Simulation summary

At the HSE06@PBE level, a neutral magnesium antisite on the zinc site (site 1 of 6) in Zn3MgO4 [P3m1, no. 156] (48-atom simulation cell) shows a theoretical widest gap near the Fermi level of 2.999 eV and a theoretical gap between filled and empty levels of 2.999 eV. Experiment gives Mg0.25Zn0.75O (alloy, wurtzite, P63mc) a band gap of 3.8 eV (film, 300 K, optical absorption).
At the HSE06@PBE level, Be2KBO3F2 [R32, no. 155] shows a theoretical widest gap near the Fermi level of 8.018 eV and a theoretical gap between filled and empty levels of 8.018 eV. In the lab, it shows an optical gap of 8.43 eV (UV absorption edge).
According to HSE06@PBE, a neutral missing sulfur atom (site 1 of 4) in Zn3MgS4 [P3m1, no. 156] (32-atom simulation cell) has a theoretical widest gap near the Fermi level of 2.512 eV and a theoretical gap between filled and empty levels of 2.512 eV. Experiment gives Zn0.75Mg0.25S (alloy, P63mc) a band gap of 3.95 eV (film, 300 K, optical transmission).
According to GGA-PBE, monoclinic Li2CO3 has a theoretical widest gap near the Fermi level of 5.078 eV and a theoretical gap between filled and empty levels of 5.078 eV. When it is measured, the optical gap is 7.5 eV (roughly, between 7.1 and 7.6 eV by the onset's assumed shape, at 295 K, by reflection electron energy loss spectroscopy).
At the PBE0 level, In8Te3Se3S2 [P3m1, no. 156] shows a theoretical widest gap near the Fermi level of 1.325 eV and a theoretical gap between filled and empty levels of 1.325 eV.
According to GGA-PBE, a neutral aluminum antisite on the gallium site (site 2 of 3) in AlGa3In2N6 [Cm, no. 8] (36-atom simulation cell) has a theoretical widest gap near the Fermi level of 1.057 eV and a theoretical gap between filled and empty levels of 1.057 eV.
At the r2SCAN meta-GGA level, oxygen-site fluorine (next to 3 In and 1 Zn) in In4ZnMgO8 [F-43m, no. 216] (F doping level: 12.5%) shows a theoretical widest gap near the Fermi level of 1.665 eV and a theoretical gap between filled and empty levels of 0.000 eV.
According to DFT-LDA, Ge3Si3N8 [R3, no. 146] has a theoretical widest gap near the Fermi level of 2.902 eV and a theoretical gap between filled and empty levels of 2.902 eV.
According to PBE0, lithium-site mercury in NaCl-type LiH (1 out of 27) has a theoretical widest gap near the Fermi level of 2.047 eV, a theoretical gap between filled and empty levels of 1.006 eV, a net spin moment of the cell of 1 μB and a largest spin moment on one atom of 0.115 μB.
At the GGA-PBE level, Al2InN3 [P2_1, no. 4] shows a theoretical widest gap near the Fermi level of 1.680 eV and a theoretical gap between filled and empty levels of 1.680 eV.
At the rSCAN level, KO3Br [R3m, no. 160] shows a theoretical widest gap near the Fermi level of 4.045 eV and a theoretical gap between filled and empty levels of 4.045 eV.
According to MS2, germanium-site gallium in Sn3Ge2SiN8 [Imm2, no. 44] (1 out of 4) has a theoretical widest gap near the Fermi level of 0.952 eV and a theoretical gap between filled and empty levels of 0.000 eV.